## RbNaS (#129), +0.5% [001] uniaxial strain
LDA results
calculated band gap Eg: 2.35 eV

## BaMgCuAs₂ (#119)
PBEsol results
calculated band gap Eg: 0.00 eV

## Ga₄AlAsP₄ (#160)
HSE06 results
calculated band gap Eg: 1.98 eV

## LiIrSe₂ (#166), at the lattice parameters of LiIrS₂
HSE06 results
calculated band gap Eg: 1.45 eV

## CuBS2 (I-42d)
rev-vdW-DF2 results
calculated band gap Eg: 1.72 eV
observed: band gap 3.61 eV (powder, UV-Vis diffuse reflectance)

## AgBSiO4 (I-4)
HSE06 results
calculated band gap Eg: 4.45 eV

## HfTiMoPt (I4/mmm)
HSE06 results
calculated band gap Eg: 0.00 eV

## FeTaO₄ (#22)
SOGGA11-X results
calculated band gap Eg: 5.81 eV

## SnTe (#131), at the lattice parameters of PtTe
HSE06 results
calculated band gap Eg: 0.00 eV
observed: unstrained SnTe (Fm-3m): band gap 0.18 eV

## Ba4Tl3InBi4 (Cm), on the lattice of Ba4Tl3InSb4
rev-vdW-DF2 results
calculated band gap Eg: 0.60 eV

## GeSi₄C₅ (#82), at the lattice parameters of SnSi₄C₅
HSE06 results
calculated band gap Eg: 2.37 eV

## AgPS (Pnma)
HISS results
calculated band gap Eg: 1.24 eV